Ho₂Fe₂Si₂C in C2/m, no. 12 by r2SCAN => mean net atomic charge of Ho from Bader analysis 1.63 e, mean net atomic charge of Fe from Bader analysis -0.15 e, mean net atomic charge of Si from Bader analysis -0.74 e, mean net atomic charge of C from Bader analysis -1.47 e
BaH(OH) in P4/nmm, no. 129 by r2SCAN => formation energy from the elements -1.5 eV atom⁻¹
Y₆Co₂Al in Immm, no. 71 by r2SCAN (remark: metallic, and in good metals electrons carry most of the heat) => ratio of bulk to shear moduli (K/G) 1.68, longitudinal sound velocity vL 4.39 km s⁻¹, shear wave velocity 2.53 km s⁻¹, mean sound velocity vm 2.81 km s⁻¹, Debye temperature (ΘD) 285 K, κ_min 0.61 W m-1 K-1
half-Heusler TiNiSi by r2SCAN => volume 14 A^3/atom [measured: TiNiSi (Pnma): volume 13.19 Å³/atom (diffraction)]
Pt₃B₂ in R3̄c, no. 167 by r2SCAN => reflectivity at 450 nm 49 %, reflectivity at 550 nm 49 %, reflectivity at 633 nm 47 %, reflectivity at 650 nm 47 %
Sr₃PtGe₃ in C2/m, no. 12 by r2SCAN => mean net atomic charge of Sr from Bader analysis 1.34 e, mean net atomic charge of Pt from Bader analysis -1.33 e, mean net atomic charge of Ge from Bader analysis -0.89 e
Zr₁₀In₃Sb₃ in P6̄2m, no. 189 by r2SCAN (remark: metallic, and in good metals electrons carry most of the heat) => ratio of bulk to shear moduli (K/G) 1.99, longitudinal sound velocity vL 4.96 km s⁻¹, shear wave velocity 2.72 km s⁻¹, mean sound velocity vm 3.03 km s⁻¹, Debye temperature (ΘD) 319 K, κ_min 0.72 W m-1 K-1
IrGe2 in Cmce by r2SCAN => reflectivity at 450 nm 42 %, reflectivity at 550 nm 43 %, reflectivity at 633 nm 50 %, reflectivity at 650 nm 50 %
Sc₂IrAl₃ in P6₃/mmc, no. 194 by r2SCAN => C_abs/V of a small sphere in water (400–700 nm) 16 μm²/μm³, C_abs/V of a small sphere in water (700–1350 nm) 4.3 μm²/μm³
Hf3NbSn2C2 in P3m1 by r2SCAN => mean Bader basin volume V_Bader of Hf 13.6 Å3, mean Bader basin volume V_Bader of Nb 14.4 Å3, mean Bader basin volume V_Bader of Sn 26.4 Å3, mean Bader basin volume V_Bader of C 13.5 Å3
Sn₄SF₆ in Cmc2₁, no. 36 by r2SCAN+rVV10 => in-plane effective electron mass m*e,∥ 1.9 m₀, electron density-of-states effective mass 3.0 m₀, 300 K effective density of conduction-band states NC 1.3e+20 cm^-3, energy distance from the lowest conduction band to the next 0.00 eV, effective mass of holes 1.5 m₀, hole mass mh along the layers 1.7 m₀
TlCdSeCl in P3m1 by r2SCAN+rVV10 => energy above the convex hull 74 meV per atom, crystal binding energy relative to isolated atoms 2.82 eV atom⁻¹, density ρ 5.90 g cm⁻³, spin-orbit-corrected formation energy per atom -0.854 eV atom⁻¹
CaMg2 in I4/mmm by r2SCAN => EFG Vzz (Ca) -0.51 ×10²¹ V/m², calcium electric field gradient (EFG) asymmetry parameter 0.07, Ca quadrupolar coupling constant CQ (absolute value) 0.504 MHz, highest nuclear quadrupole resonance frequency of calcium 0.108 MHz, EFG Vzz (Mg) -0.06 ×10²¹ V/m², magnesium electric field gradient (EFG) asymmetry parameter 0.03
HfNb₃Co₈ in P3m1, no. 156 by r2SCAN => maximum ρλ over the transport axes 20.9 ×10⁻¹⁶ Ω m², spin polarization P of the electric current 13 %
CrP₃O₉ in C2/c, no. 15 by r2SCAN+U => mean Bader basin volume V_Bader of Cr 7.5 Å3, mean Bader basin volume V_Bader of P 2.8 Å3, mean Bader basin volume V_Bader of O 15.6 Å3
Co₃Rh₃Pt₂ in Pmmm, no. 47 by r2SCAN => magnetic moment per atom 1.1 μB/atom